| Crystal | Symmetry | Method | Result | observed |
|---|---|---|---|---|
| LaIr2B2 | Fddd, no. 70 | r²SCAN | nearest-neighbour Ir–B distance 2.10 Å; nearest-neighbour La–B distance 3.04 Å | - |
| Li3NbO4 | C2/m, no. 12 | r²SCAN | modulus of rigidity (G) 42.8 GPa; Young's modulus E 112 GPa; negative ratio of transverse to axial strain 0.31; density 3.97 g cm⁻³; B 93.5 GPa; universal anisotropy factor A_U 28 | - |
| PtSe2O5 | C2/c, no. 15 | r2SCAN+rVV10 | modulus of rigidity (G) 14.8 GPa; Young's modulus E 37.6 GPa; negative ratio of transverse to axial strain 0.27; density 6.22 g cm⁻³; B 27.1 GPa; universal anisotropy factor A_U 4.3 | - |
| Heusler LuNi2Sn | - | r²SCAN | cell volume per atom 15.9 Å^3/atom | volume 15.97 Å³/atom (diffraction) |
| CaAgCrF6 | P-31c, no. 163 | r2SCAN+U | μ_0M 0.27 T | - |
| K3Ce2InS6 | C2/m, no. 12 | r2SCAN+rVV10 | ΔH_f -1.77 eV atom⁻¹ | - |
| ordered Ba0.25Ca0.75Al2 | P3m1, no. 156 | r²SCAN | imaginary part of the interband dielectric function at 0.5 eV 97; imaginary part of the interband dielectric function at 0.75 eV 64; imaginary part of the interband dielectric function at 1 eV 39; imaginary part of the interband dielectric function at 1.25 eV 29; imaginary part of the interband dielectric function at 1.5 eV 21; imaginary part of the interband dielectric function at 2 eV 17 | - |
| NiV2O4(SeO3)2 | P-1, no. 2 | r2SCAN+U | conduction-band density-of-states effective mass 7.6 m_0; electron effective density of states (Nc) at 300 K 5.3e+20 cm⁻³; separation between the lowest conduction band and the next one of the same spin 0.01 eV; hole effective mass m_p* 2.0 m_0; m_dh* 2.3 m_0; valence-band effective DOS at 300 K 8.5e+19 cm⁻³ | - |